Calculated properties

r2SCAN gives Hf$_{2}$MnSi$_{2}$ [C2/m] a net magnetic moment of 0.0 μB per atom. HSE06 predicts that Li$_{2}$CaI$_{4}$ [P4$_{1}$22] has a theoretical least direct gap of 5.06 eV. G0W0@HSE06 gives Zn$_{4}$O$_{3}$S [I$\bar{4}$2m] a least direct gap by G0W0 from HSE06 of 3.09 eV and an excess of the least direct gap over the band gap by G0W0 from HSE06 of 0.00 eV. HSE06+MBD-FI (on r2SCAN+rVV10's structures) predicts that PbS [Cmcm] (scheme: MBD-FI, parts: layers) has an exfoliation energy in HSE06+MBD-FI of 22.0 meV/Å². r2SCAN gives BaS$_{2}$ [C2/c] a theoretical band gap of 1.9 eV. As measured, BaS2 (C2/c) has a band gap of 2.7 eV (film, 295 K, optical transmission). r2SCAN predicts that Mg$_{4}$Rh$_{3}$Au (0 0 1) [I4/mmm] has a surface energy of 1.6 J/m². r2SCAN predicts that LiOsIr2 [Imm2] has a density of 17.71 g/cm³, an energy above competing phases of 143 meV/atom, a cohesive energy of 6.01 eV/atom and a states at Fermi level of 0.48 per eV per atom. r2SCAN predicts that ZnAlSbTe [Pmn2$_{1}$] has a volume of 29 Å³ per atom. r2SCAN gives Ba3BeO4 [R-3c] a formation energy of -2.9 eV per atom. r2SCAN gives zircon-type GdVO$_{4}$ a bulk modulus of 134 GPa. In experiments on it, the bulk modulus is 114.6 GPa (powder, ultrasonic measurements). r2SCAN predicts that C40 TaSi$_{2}$ (10$\bar{1}$2) [P6$_{4}$22] has a work function of 4.9 eV. Experiment gives TaSi2 (P6222) a work function of 4.71 eV (298 K). r2SCAN gives Mg$_{4}$ZnO$_{5}$ [I4/m] a shear modulus of 120 GPa and a Young's modulus of 293 GPa. HSE06 gives antifluorite Rb2O [Fm-3m] a theoretical band gap of 2.7 eV. r2SCAN predicts that MnPt2Al4 [R-3m] has a net magnetic moment of 0.0 μB per atom. r2SCAN+DMFT at 600 K, paramagnetic gives Cu$_{5}$Cr$_{2}$O$_{10}$ [P$\bar{1}$] a gap of the paramagnet by DMFT of 0.0 eV. r2SCAN+rVV10 gives defect chalcopyrite ZnIn$_{2}$Te$_{4}$ a density of 5.69 g/cm³ and a cohesive energy of 2.88 eV/atom. Measurements on ZnIn2Te4 (I-4) find a density of 5.83 g/cm³ (defect chalcopyrite). r2SCAN predicts that Pr$_{3}$Pd$_{2}$Ge$_{3}$ [Cmcm] (no spin) has a volume of 23 Å³ per atom. r2SCAN predicts that Mn$_{13}$Fe$_{2}$ [P$\bar{1}$] has a volume of 14 Å³ per atom. r2SCAN gives the (10-14) surface of Mn4Co5Ga [R-3m] a surface energy of 2.5 J/m². r2SCAN+rVV10 gives YCl$_{3}$ [C2/m] a bulk modulus of 13 GPa. r2SCAN predicts that Ca3Ag4Al7 [Immm] has a shear modulus of 33 GPa and a Young's modulus of 86 GPa. r2SCAN gives rhombohedral Y$_{2}$Ni$_{7}$ a shear modulus of 64 GPa and a Young's modulus of 169 GPa. r2SCAN gives YNi$_{4}$As$_{2}$ [P4$_{2}$/mnm] a shear modulus of 69 GPa and a Young's modulus of 182 GPa. r2SCAN predicts that Fe$_{4}$Pt [I4/m] has a shear modulus of 85 GPa and a Young's modulus of 223 GPa.